[AK13] Al3Ga2InAs6 (P3m1), +1.6% uniaxial deformation along [11-20]: hole effective mass (harmonic mean over directions) = 0.370 mₑ
[DFT (PBEsol)] SrCoNiP2 (C2): computed energy band gap = 0.00 eV
[DFT-LDA] Bi2O2ClBr, 2D form, strained +2% along both in-plane axes: energy difference ΔE with respect to the unstrained lattice = 7.691 meV/atom, avg. in-plane σ_2D (tension > 0) = 2.532 N/m
[DFT (r2SCAN)] TiMoS4 (P-6m2), +2% biaxial strain in the (0001) plane, other dimensions held: density of states N(E) averaged over approximately E_F ± 0.2 eV = 0.347 states/eV per atom
[TM] NbCo2Pt (Fm-3m): net magnetization = 0.67 μ_B/atom
[DFT (r2SCAN)] Li3Ag2Au4 (C2/m), lattice fixed to that of Au4Cu2Li3: density of states N(E) averaged over approximately E_F ± 0.2 eV = 0.225 states/eV per atom
[HSEsol] Nb3MnSi2Sn2 (P-6m2), lattice fixed to that of Nb3TiSi2Sn2: net magnetization = 0.33 μ_B/atom
[DFT (r2SCAN)] GeC (P3m1), P = 20 GPa: cell length a = 3.135 Å, c = 12.84 Å, theoretical density = 6.431 g/cm^3, nearest-neighbor distance averaged over all atoms = 1.921 Å, minimum first-shell distance around Ge = 1.920 Å, longest Ge bond length in the first coordination shell = 1.929 Å
[DFT (r2SCAN)] Au9MnHf2 (P4/mmm), lattice fixed to that of Nb2MnAu9: net magnetization = 0.41 μ_B/atom
[SevenNet-0 (machine-learned potential)] PbCuCe (P6_3/mmc): E_f = -0.27 eV/atom
[r²SCAN+rVV10] RuI3 (P-31m): net magnetization = 0.25 μ_B/atom
[hybrid DFT (HSE06)] NiCu (Pm-3m), on the lattice of IrCu: density of states N(E) averaged over approximately E_F ± 0.2 eV = 0.648 states/eV per atom, electron spin polarization in an energy window around E_F = -62.65 %, largest atomic spin magnetic moment = 0.955 Bohr magnetons
[PET-OMat-S (machine-learned potential)] Na3PTe4 (Pmn2_1): volume per atom = 34.1 Å^3/atom
[PET-OMat-S (machine-learned potential)] Ni2PtCoMn2 (P4mm): E_f = -0.05 eV/atom
[DFT (PBEsol)] B8N2AsP3Sb2 (C2): volume per atom = 11.3 Å^3/atom
[hybrid DFT (HSE06)] FeScSrBaO6 (F-43m), lattice fixed to that of BaSrScTiO6: isotropic Poisson ratio (VRH) = 0.264, longitudinal acoustic velocity (polycrystalline average) = 6.088 km/s, transverse wave speed c_T in a polycrystalline solid = 3.446 km/s, θ_D^el = 483.4 K
[DFT-LDA] LaPt4In (Cmmm) (remark: doubtful: it includes the strain energy of another functional's geometry): E_f = -0.76 eV/atom
[DFT (r2SCAN)] Ag6Cu (R-3): cell length a = 7.566 Å, c = 6.994 Å, theoretical density = 10.21 g/cm^3, nearest-neighbor distance averaged over all atoms = 2.793 Å
[rVV10] C4H2N10O7 (Pc), P = 1.5 GPa: cell length a = 7.702 Å, b-axis lattice constant = 7.985 Å, c = 8.555 Å, theoretical density = 2.171 g/cm^3, nearest-neighbor distance averaged over all atoms = 1.247 Å, minimum first-shell distance around C = 1.307 Å; vs measured: C4H2N10O7 (Pc): a = 7.8 Å (single crystal, 173 K, single-crystal XRD, on the paper's own axes)
[rev-vdW-DF2] Mg2NCl (P-6m2): theoretical density = 2.209 g/cm^3, nearest-neighbor distance averaged over all atoms = 2.202 Å, cell length a = 3.724 Å, c = 18.42 Å, mean distance between the Mg site and its first-shell neighbors = 2.150 Å
[DFT (r2SCAN)] cubic TiBaO3: total energy with respect to the Amm2 structure = 8.32 meV/atom
[PET-MAD-S 1.6 (machine-learned potential)] V4WC5 (P3m1) (remark: without LO-TO splitting): highest optical phonon frequency at Γ = 769 cm-1
[DFT (r2SCAN)] CuPt4Ni4 (I4/mmm): density of states N(E) averaged over approximately E_F ± 0.2 eV = 1.101 states/eV per atom, electron spin polarization in an energy window around E_F = -66.15 %, largest atomic spin magnetic moment = 0.841 Bohr magnetons
[DFT (r2SCAN)] BiSc3Te5Se (P2_1/m): computed direct band gap = 0.711 eV